(100)-oriented In2NP surface [Pmn21, No. 31], 7.6 Å film by GGA-PBE => electron affinity 4.4 eV
CdTe (cadmium telluride), (10-10)-oriented film, about 12 Å thick, with Se for the outermost Te by GGA-PBEsol => electron affinity 4.4 eV
InS (indium monosulfide) [P63/mmc, No. 194], ultrathin sheet, 1 layer by PBE+D3(BJ)+SOC => electron affinity 4.6 eV
(100)-oriented B3N2P surface [Imm2, No. 44], 8.3 Å film by HSE06@PBE => electron affinity 3.9 eV
B3P2N, sheet by GGA-PBEsol => electron affinity 3.6 eV
metacinnabar (mercury sulfide), (110) facet, 16.6 Å film by PBEsol+D3(BJ) => electron affinity 5.3 eV
(110)-oriented zinc-blende silicon carbide surface, 12.3 Å film, hydrogen-capped by rSCAN => electron affinity 3.1 eV
KAlF4 (potassium tetrafluoroaluminate) [I-4m2, No. 119], (100) facet, 7.3 Å film by r2SCAN+rVV10 => electron affinity 2.0 eV
(11-20)-oriented CuPt-ordered AsGa2P surface, 7.8 Å film by HSE06@PBE => electron affinity 3.8 eV
Sc2InN3 [I4/mmm], (110) surface, 9.2 Å film by GGA-PBE => electron affinity 3.0 eV
aurivilliusite (Hg2IO), ultrathin sheet, 2 layers by vdW-DF-cx (remark: doubtful: the cells may differ in a second way, such as a distortion that only some of them made, so their differences needn't come from the stated change) => electron affinity 3.9 eV
Ge2Si [P3m1], (11-20) surface, 5.9 Å film, hydrogen-capped by GGA-PBEsol => electron affinity 3.2 eV
(010)-oriented AlInN2 surface [Pmc21, No. 26], 17.4 Å film by DFT-LDA => electron affinity 4.6 eV
ZnSnI5Br, sheet by HSE06@PBE (remark: doubtful) => electron affinity 4.9 eV
(010)-oriented Cd3SSeTe surface [Imm2, No. 44], 4.4 Å film by GGA-PBE => electron affinity 3.8 eV
(100)-oriented As2In5P3 surface [I-4m2, No. 119], 8.4 Å film by GGA-PBE => electron affinity 4.0 eV
(100)-oriented AuKS surface [Cmcm, No. 63], 6.3 Å film by WC => electron affinity 2.5 eV
Sb4S3Te3 [Cm], sheet, 1 layer by PBE+D3(BJ) (remark: doubtful) => electron affinity 4.9 eV
HfO4SSeZr, ultrathin sheet by GGA-PBE (remark: doubtful) => electron affinity 4.3 eV
quartz (silica) [P3121, No. 152], (0001) facet, 5.5 Å film by RPBE => electron affinity 4.6 eV; vs experiment: SiO2 (amorphous): electron affinity 0.9 eV (300 K, approximate)
MgCdHg3S5 [Imm2], (100) surface, 4.1 Å film by r2SCAN meta-GGA => electron affinity 4.1 eV
(010)-oriented AlAs2In2P surface [Imm2, No. 44], 12.5 Å film by HSE06@PBE => electron affinity 3.6 eV
alpha-tin monoselenide, ultrathin sheet, 3 layers by HSE06@PBE => electron affinity 3.4 eV; vs experiment: SnSe (orthorhombic (GeS-type, Pnma)): electron affinity 4.03 eV ((100) face, photoemission plus optical absorption)
KLaTiO4 [P4/nmm], (100) surface, 9.5 Å film by HSE06 hybrid DFT => electron affinity 1.3 eV
Bi2Sb2SeTe4S, sheet by r2SCAN+D3(BJ) (remark: doubtful) => electron affinity 4.7 eV
HfTiO4 (hafnium titanate) [P21/m, No. 11], (010) facet, 3.6 Å film by HSEsol (remark: doubtful: the cells may differ in a second way, such as a distortion that only some of them made, so their differences needn't come from the stated change) => electron affinity 3.6 eV
(10-10)-oriented NiAs-type magnesium telluride surface, 14.5 Å film by r2SCAN meta-GGA => electron affinity 4.2 eV
MgO [Fm-3m], (001) surface, 4.2 Å film by WC => electron affinity 1.8 eV; vs experiment: MgO (Fm-3m): electron affinity 1 eV
Rb5H4Cl [I4/mmm], (001) surface, 12.4 Å film by DFT-LDA => electron affinity 1.3 eV
MoS2, neutral S vacancy in a sheet, under -2.4% of biaxial strain in its plane, 36-atom cell by GGA-PBE => electron affinity 4.6 eV
2H-WTe2 [P63/mmc], sheet, 2 layers by r2SCAN+rVV10 => electron affinity 3.7 eV
In2SSe [R3m, No. 160], ultrathin sheet, 4 layers by r2SCAN meta-GGA (remark: doubtful) => electron affinity 4.5 eV